DFT results

Q: What does DFT (PBEsol) give for Se₂Te₃Zn₅ (I-4m2)?
A: The compression modulus is 55 GPa.

Task: estimate the DFT (PBEsol) result for MgSe₅Sn₄ (C2/m).
Answer: compression modulus 55 GPa

Task: estimate the MACE-MPA-0 (machine-learned potential) result for LiO₆Pb₂Sc (R3).
Answer: compression modulus 89 GPa

Task: estimate the HSE06 hybrid DFT result for Al₂C₂Hf₃V (P3m1).
Answer: compression modulus 143 GPa

Q: What does MACE-MPA-0 (machine-learned potential) give for CePd₂Sb₂Zr (P-3m1) (remark: not the ground state)?
A: The compression modulus is 92 GPa.

Task: estimate the HISS result for BiLaO₆Sr₂ (R-3).
Answer: compression modulus 120 GPa

Q: What does DFT (PBEsol) give for AuCuIn₄ (I422)?
A: The compression modulus is 78 GPa.

Task: estimate the r2SCAN meta-GGA result for Au₂Sc₃Zn (P4/mmm).
Answer: compression modulus 102 GPa

Q: What does DFT (PBEsol) give for Ag₂BaCaCu₂ (P-3m1)?
A: The compression modulus is 49 GPa.

Q: What does DFT (PBEsol) give for NiW (P4/mmm)?
A: The compression modulus is 285 GPa.

Task: estimate the rVV10 result for Mo2TiS5Se (Cm).
Answer: compression modulus 47 GPa

Task: estimate the AFQMC result for CaO (F-43m).
Answer: compression modulus 77 GPa
When CaO (Fm-3m) is measured, the bulk modulus is 113 GPa.